Formula & Space group & Case & Method & Remark & Bulk modulus [GPa] & lab value \\
\hline
rhombohedral Nb3Ru2Mo2 & R-3m & - & HSE & - & 251 & - \\
hexagonal MnCo7 & P-6m2 & - & MACE-MPA-0 (machine-learned potential) & - & 157 & - \\
hexagonal NbMnAs & P-62m & - & r²SCAN & not the ground state; doubtful & 136 & - \\
InBi2S4 & Pbam & - & MACE-MPA-0 (machine-learned potential) & doubtful: it relaxed to a cell whose proportions differ from the given one's by over 8% & 11 & - \\
rhombohedral KNbO3 & R3m & - & HSE & - & 115 & KNbO3 (Amm2): bulk modulus 142 GPa (high-pressure X-ray diffraction) \\
LaScO & P4/nmm & on the lattice of LaAlO & r²SCAN & - & 80 & - \\
tetragonal FeAg8 & I4/mmm & - & SevenNet-0 (machine-learned potential) & - & 94 & - \\
monoclinic Ag7Ni & C2/m & - & r²SCAN & - & 112 & - \\